Computed values

tetragonal ordered Ge<sub>0.5</sub>Si<sub>2.5</sub>N<sub>4</sub> (space group I-4, #82), +3% biaxial strain in the (110) plane | GFN1-xTB (tight binding) (remark: doubtful) | directionally averaged hole effective mass (harmonic mean) 2.251 m₀
monoclinic SnGe<sub>2</sub>Si<sub>3</sub>N<sub>8</sub> (space group Pm, #6), +2% uniaxial strain along [010], other dimensions held | DFT-PBE | calculated E<sub>g</sub> (direct) 2.304 eV
cubic Zr<sub>3</sub>N<sub>4</sub> (space group I-43d, #220) | DFT-PBE (remark: doubtful: it includes the strain energy of another functional's geometry) | formation energy -1.4 eV atom⁻¹
Hf2TiNb3N6 (space group P3m1) | PET-OMAD-S (machine-learned potential) | bulk modulus 278 GPa
NbMoN2 (space group P-6m2), +2.25% shear strain between [0001] and [1-100] | DFT-r2SCAN | DOS near E<sub>F</sub> (about ±0.2 eV) 0.394 states/eV per atom | strain energy 4.322 meV/atom | shear stress component 5.934 GPa
monoclinic ordered GeS<sub>0.5</sub>Te<sub>0.5</sub> (space group Pm, #6), +0.8% biaxial strain in the (100) plane | DFT-PBE | conduction-band effective mass 0.27 m₀
TiMo2SnSe8 (space group C2/m), -3% uniaxial strain along [001], other dimensions held | GFN1-xTB (tight binding) (remark: doubtful: it relaxed to a cell whose proportions differ from the given one's by over 8%) | DOS near E<sub>F</sub> (about ±0.4 eV) 0.833 states/eV per atom | strain energy 3.207 meV/atom | longitudinal stress in uniaxial tension (+) or compression (−) -1.785 GPa
cubic YPdSn (space group F-43m, #216) | DFT-r2SCAN | calculated density 7.210 g/cc | mean nearest-neighbour distance 2.864 angstrom | unit-cell parameter a 6.614 angstrom | mean distance between the yttrium site and the 4 closest atoms 2.864 angstrom
tetragonal perovskite PbTiO<sub>3</sub>, at 8 GPa | PBE0 | calculated bandgap energy 3.4 eV
FeGaO<sub>2</sub>Br<sub>2</sub>, atomically thin sheet | DFT (LDA) (remark: doubtful) | electron affinity (EA) 6.1 eV
SbBPAs (space group R3m) | PET-MAD-S 1.6 (machine-learned potential) | single-crystal elastic constant C44 7.13 GPa | Poisson's ratio (Voigt–Reuss–Hill average) 0.306
hexagonal Y<sub>2</sub>InGaO<sub>6</sub> (space group P-6m2, #187), at 6 GPa | DFT-PBE | calculated bandgap energy 2.6 eV
rhombohedral WMoN (space group R3m, #160), at 1.5 GPa | SevenNet-l3i5 (machine-learned potential) | volume per atom 12 Å³ per atom
hexagonal close-packed Sr | DFT-PBEsol | volume per atom 52 Å³ per atom; vs observed: Sr (Fm-3m): volume = 56.32 Å³/atom (diffraction)
monoclinic AuFeTe<sub>2</sub> (space group Cm, #8), +4.5% uniaxial strain along [100], other dimensions held | DFT-PBEsol | magnetic moment 0.0 μ_B/atom
hexagonal Li2TiMoO4 (space group P-6m2, No. 187), keeping the Li2HfMoO4 lattice | DFT-PBEsol | magnetic moment 0.0 μ_B/atom
orthorhombic InGa<sub>3</sub>SbAs<sub>3</sub> (space group Pmm2, #25) | GFN1-xTB (tight binding) | volume per atom 25 Å³ per atom
monoclinic AuInSn (space group Cm, #8), +3% biaxial strain in the (001) plane, other dimensions held | PW91 | DOS near E<sub>F</sub> (about ±0.2 eV) 0.344 states/eV per atom
NaSbTe2 (space group P3m1) | LAK | calculated E<sub>g</sub> (direct) 0.475 eV; vs observed: NaSbTe2 (alloy, Fm-3m): band gap = 0.47 eV
orthorhombic CuAl<sub>4</sub> (space group Ccce, #68) | DFT-PBEsol | unit-cell parameter a 5.522 angstrom | cell length b 10.86 angstrom | lattice parameter c 5.516 angstrom | calculated density 3.445 g/cc | mean nearest-neighbour distance 2.442 angstrom | minimum first-shell coordination distance d<sub>min</sub> of Al 2.442 angstrom
Ti2CO2 (space group I-4m2) | PET-MAD-S 1.6 (machine-learned potential) (remark: without LO-TO splitting) | maximum zone-center phonon frequency (no LO-TO splitting) 757 cm^-1
tetragonal Hf<sub>4</sub>CN (space group I-4m2, #119), -0.75% biaxial strain in the (001) plane | DFT-PBE | calculated bandgap energy 0.0 eV
HfZrSe10, sheet, -0.5% biaxial strain in its plane | DFT-PBEsol | calculated bandgap energy 0.0 eV
hexagonal Cu<sub>5</sub>Al<sub>3</sub> (space group P-6m2, #187) | DFT-PBE | formation energy -0.1 eV atom⁻¹
tetragonal Ti<sub>2</sub>Ag (space group I4/mmm, #139), at 1.5 GPa | DFT (LDA) | DOS near E<sub>F</sub> (about ±0.2 eV) 0.678 states/eV per atom | Fermi velocity averaged over the Fermi surface 3.438 10⁵ m/s
In2Ga2P3As (space group Pmm2) | WC | volume per atom 24 Å³ per atom
hexagonal Nb<sub>2</sub>Fe<sub>3</sub>Ge (space group P6<sub>3</sub>/mmc, #194) | DFT-PBE | formation energy -0.3 eV atom⁻¹
sanmartinite (ZnWO<sub>4</sub>), +0.5% biaxial strain in the (001) plane | DFT-PBEsol | conduction-band effective mass 1.22 m₀
orthorhombic ordered Ga<sub>0.125</sub>Al<sub>0.875</sub>N (space group Cmmm, #65) | HSE06@PBE | calculated E<sub>g</sub> (direct) 5.139 eV
HfMoN2 (space group Imm2), -0.5% uniaxial strain along [100] | PET-OMat-S (machine-learned potential) | volume per atom 11 Å³ per atom
tetragonal HoCoNi<sub>8</sub>Pb<sub>2</sub> (space group I4<sub>1</sub>/amd, #141) | DFT-PBE | unit-cell parameter a 10.12 angstrom | lattice parameter c 6.796 angstrom
hexagonal CuGaSSe (space group P-6m2, #187) | PBE+D3(BJ) | volume per atom 20 Å³ per atom